Simulation summary

Q: What does PET-OMAD-S (machine-learned potential) give for alpha-quartz GeO2 (P3221)?
A: The elastic constant C44 is 31.31 GPa, the Poisson's ratio (Hill average) is 0.224, the longitudinal speed of sound in a polycrystal is 3.997 km/s, the transverse speed of sound in a polycrystal is 2.384 km/s and the elastic Debye temperature is 329.1 K.
Experiment gives GeO2 (P3221) a C44 of 37 GPa (single crystal, Brillouin scattering), a longitudinal speed of sound of 4.1 km/s (α-quartz, polycrystal) and a transverse speed of sound of 2.55 km/s (α-quartz, polycrystal). Experiment gives GeO2 (amorphous) a Poisson's ratio of 0.21. Experiment gives GeO2 (rutile, P42/mnm) a Debye temperature of 773.3 K (293 K, from elastic constants, Hill average of single-crystal elastic constants, ultrasonic pulse).

Task: estimate the MACE-MPA-0 (machine-learned potential) result for HfZrAg2 (P4mm) (remark: doubtful: it relaxed to a cell whose proportions differ from the given one's by over 8%).
Answer: elastic constant C44 76.06 GPa, Poisson's ratio (Hill average) 0.332, longitudinal speed of sound in a polycrystal 3.894 km/s, transverse speed of sound in a polycrystal 1.952 km/s and elastic Debye temperature 240.9 K